Calculated properties

Crystal & Symmetry & Method & Result & expt. \\
\hline
BaSSe2 & #113 & r²SCAN+rVV10 & ∂E_g/∂p 15.5 meV/GPa; calculated change in band gap per unit volumetric strain -0.57 eV; calculated dE_g^dir/d ln V -1.06 eV; bulk modulus under hydrostatic loading 36.7 GPa & - \\
ordered AgSn0.5Ge0.5Se2 & #31 & r²SCAN+rVV10 & ∂E_g/∂p -0.2 meV/GPa; calculated change in band gap per unit volumetric strain 0.01 eV; calculated dE_g^dir/d ln V -0.09 eV; bulk modulus under hydrostatic loading 38.5 GPa & - \\
CuGeO3 & P21/c & r2SCAN meta-GGA & ∂E_g/∂p 9.7 meV/GPa; calculated change in band gap per unit volumetric strain -1.73 eV; calculated dE_g^dir/d ln V -2.03 eV; volume dependence of the magnetic moment, ∂ln m/∂ln V -0.12; bulk modulus under hydrostatic loading 178 GPa & CuGeO3 (orthorhombic, Pmma): bulk modulus = 39.5 GPa (hydrostatic pressure medium, high-pressure X-ray diffraction) \\
Br5Cs3Cu2 & #62 & r²SCAN+rVV10 & ∂E_g/∂p 177 meV/GPa; calculated change in band gap per unit volumetric strain -2.78 eV; calculated dE_g^dir/d ln V -2.83 eV; bulk modulus under hydrostatic loading 15.7 GPa & - \\
Ba2O5Sb2 & #14 & r2SCAN meta-GGA & ∂E_g/∂p -96.4 meV/GPa; calculated change in band gap per unit volumetric strain 3.98 eV; calculated dE_g^dir/d ln V 4.00 eV; bulk modulus under hydrostatic loading 41.3 GPa & - \\
C6H12F6O8S4Sr & #15 & r²SCAN+rVV10 & ∂E_g/∂p 24.5 meV/GPa; calculated change in band gap per unit volumetric strain -0.36 eV; calculated dE_g^dir/d ln V -0.36 eV; bulk modulus under hydrostatic loading 14.8 GPa & - \\
CsNO2 & P3121 & r2SCAN meta-GGA & ∂E_g/∂p -40.5 meV/GPa; calculated change in band gap per unit volumetric strain 0.75 eV; calculated dE_g^dir/d ln V 0.45 eV; bulk modulus under hydrostatic loading 18.5 GPa & - \\
I2Sr & #62 & r²SCAN+rVV10 & ∂E_g/∂p -109 meV/GPa; calculated change in band gap per unit volumetric strain 2.05 eV; calculated dE_g^dir/d ln V 2.05 eV; bulk modulus under hydrostatic loading 18.8 GPa & - \\
GdNaS2 & #166 & r2SCAN meta-GGA & ∂E_g/∂p -45.1 meV/GPa; calculated change in band gap per unit volumetric strain 2.08 eV; calculated dE_g^dir/d ln V 2.08 eV; volume dependence of the magnetic moment, ∂ln m/∂ln V 0.01; bulk modulus under hydrostatic loading 46.1 GPa & - \\
ZnS & P3m1 & r2SCAN meta-GGA & ∂E_g/∂p 58.6 meV/GPa; calculated change in band gap per unit volumetric strain -4.60 eV; calculated dE_g^dir/d ln V -4.60 eV; bulk modulus under hydrostatic loading 78.5 GPa & ZnS (cubic, F-43m): bulk modulus = 78 GPa (polycrystal, 293 K); ZnS (β, F-43m): pressure slope of the gap = 57 meV/GPa \\
KBaSbO4 & I4mm & r2SCAN meta-GGA & ∂E_g/∂p 71.3 meV/GPa; calculated change in band gap per unit volumetric strain -6.84 eV; calculated dE_g^dir/d ln V -7.17 eV; bulk modulus under hydrostatic loading 96.0 GPa & - \\
CrNbO4 & #12 & r²SCAN+U & ∂E_g/∂p -17.7 meV/GPa; calculated change in band gap per unit volumetric strain 3.16 eV; calculated dE_g^dir/d ln V 3.14 eV; volume dependence of the magnetic moment, ∂ln m/∂ln V 0.20; bulk modulus under hydrostatic loading 179 GPa & CrNbO4 (alloy, P42/mnm): bulk modulus = 180 GPa \\
orthorhombic MgN2Si & #33 & r2SCAN meta-GGA & ∂E_g/∂p 50.7 meV/GPa; calculated change in band gap per unit volumetric strain -9.45 eV; calculated dE_g^dir/d ln V -9.88 eV; bulk modulus under hydrostatic loading 186 GPa & bulk modulus = 184 GPa (powder) \\
C9H9CuNO2S & #2 & r²SCAN+rVV10 & ∂E_g/∂p -45.0 meV/GPa; calculated change in band gap per unit volumetric strain 0.61 eV; calculated dE_g^dir/d ln V 0.40 eV; bulk modulus under hydrostatic loading 13.5 GPa & - \\
BeS2Zn & #8 & r2SCAN meta-GGA & ∂E_g/∂p -30.1 meV/GPa; calculated change in band gap per unit volumetric strain 2.63 eV; calculated dE_g^dir/d ln V 1.69 eV; bulk modulus under hydrostatic loading 87.1 GPa & - \\
defect pyrochlore CsF6Fe2 & #62 & r²SCAN+U & ∂E_g/∂p -8.1 meV/GPa; calculated change in band gap per unit volumetric strain 0.32 eV; calculated dE_g^dir/d ln V 0.32 eV; volume dependence of the magnetic moment, ∂ln m/∂ln V 0.01; bulk modulus under hydrostatic loading 39.3 GPa & - \\
K2Mo2NiO8 & #64 & r²SCAN+U & ∂E_g/∂p -47.9 meV/GPa; calculated change in band gap per unit volumetric strain 2.00 eV; calculated dE_g^dir/d ln V 2.00 eV; volume dependence of the magnetic moment, ∂ln m/∂ln V 0.00; bulk modulus under hydrostatic loading 41.7 GPa & - \\
C12H8O3 & #2 & r²SCAN+rVV10 & ∂E_g/∂p -104 meV/GPa; calculated change in band gap per unit volumetric strain 1.38 eV; calculated dE_g^dir/d ln V 1.16 eV; bulk modulus under hydrostatic loading 13.2 GPa & - \\
Br4MgRb2 & #139 & r²SCAN+rVV10 & ∂E_g/∂p 178 meV/GPa; calculated change in band gap per unit volumetric strain -3.79 eV; calculated dE_g^dir/d ln V -3.76 eV; bulk modulus under hydrostatic loading 21.3 GPa & - \\
S6Sc3Y & #11 & r2SCAN meta-GGA & ∂E_g/∂p -26.6 meV/GPa; calculated change in band gap per unit volumetric strain 2.16 eV; calculated dE_g^dir/d ln V 2.16 eV; bulk modulus under hydrostatic loading 81.1 GPa & - \\
CaMoO6Se & #2 & r2SCAN meta-GGA & ∂E_g/∂p -4.7 meV/GPa; calculated change in band gap per unit volumetric strain 0.31 eV; calculated dE_g^dir/d ln V 0.53 eV; bulk modulus under hydrostatic loading 65.8 GPa & - \\
C28H32O4S2 & #2 & r²SCAN+rVV10 & ∂E_g/∂p -73.9 meV/GPa; calculated change in band gap per unit volumetric strain 0.77 eV; calculated dE_g^dir/d ln V 0.57 eV; bulk modulus under hydrostatic loading 10.5 GPa & - \\
B12CaH12 & #15 & r2SCAN meta-GGA & ∂E_g/∂p 116 meV/GPa; calculated change in band gap per unit volumetric strain -2.48 eV; calculated dE_g^dir/d ln V -2.59 eV; bulk modulus under hydrostatic loading 21.4 GPa & - \\
Cl2CrH12IN4 & #12 & r²SCAN+U+rVV10 & ∂E_g/∂p 60.4 meV/GPa; calculated change in band gap per unit volumetric strain -1.04 eV; calculated dE_g^dir/d ln V -1.18 eV; volume dependence of the magnetic moment, ∂ln m/∂ln V 0.03; bulk modulus under hydrostatic loading 17.2 GPa & - \\
Ba2VS3F2 & Pnma & r2SCAN meta-GGA & ∂E_g/∂p -14.2 meV/GPa; calculated change in band gap per unit volumetric strain 0.62 eV; calculated dE_g^dir/d ln V 0.67 eV; volume dependence of the magnetic moment, ∂ln m/∂ln V 0.35; bulk modulus under hydrostatic loading 43.3 GPa & - \\
Li4O6PbPd & #5 & r2SCAN meta-GGA & ∂E_g/∂p -7.8 meV/GPa; calculated change in band gap per unit volumetric strain 0.69 eV; calculated dE_g^dir/d ln V -0.26 eV; bulk modulus under hydrostatic loading 87.7 GPa & - \\
LaFeTeO6 & P-31c & r²SCAN+U & ∂E_g/∂p 1.6 meV/GPa; calculated change in band gap per unit volumetric strain -0.22 eV; calculated dE_g^dir/d ln V -0.23 eV; volume dependence of the magnetic moment, ∂ln m/∂ln V 0.02; bulk modulus under hydrostatic loading 137 GPa & - \\
B2La3N5 & #14 & r2SCAN meta-GGA & ∂E_g/∂p -5.5 meV/GPa; calculated change in band gap per unit volumetric strain 0.72 eV; calculated dE_g^dir/d ln V 0.74 eV; bulk modulus under hydrostatic loading 130 GPa & - \\
AsCoLaO6 & #5 & r²SCAN+U & ∂E_g/∂p -6.3 meV/GPa; calculated change in band gap per unit volumetric strain 1.03 eV; calculated dE_g^dir/d ln V 1.03 eV; volume dependence of the magnetic moment, ∂ln m/∂ln V 0.91; bulk modulus under hydrostatic loading 162 GPa & - \\
O8Ru3Sr2 & #12 & r2SCAN meta-GGA & ∂E_g/∂p -4.1 meV/GPa; calculated change in band gap per unit volumetric strain 0.50 eV; calculated dE_g^dir/d ln V 0.32 eV; volume dependence of the magnetic moment, ∂ln m/∂ln V 0.41; bulk modulus under hydrostatic loading 124 GPa & - \\
BaPTe3 & #14 & r²SCAN+rVV10 & ∂E_g/∂p -24.7 meV/GPa; calculated change in band gap per unit volumetric strain 0.65 eV; calculated dE_g^dir/d ln V 0.71 eV; bulk modulus under hydrostatic loading 26.3 GPa & - \\
NH4Co(HCO2)Cl2 & C2/c & r²SCAN+U+rVV10 & ∂E_g/∂p -47.5 meV/GPa; calculated change in band gap per unit volumetric strain 0.97 eV; calculated dE_g^dir/d ln V 1.08 eV; volume dependence of the magnetic moment, ∂ln m/∂ln V 0.01; bulk modulus under hydrostatic loading 20.4 GPa & - \\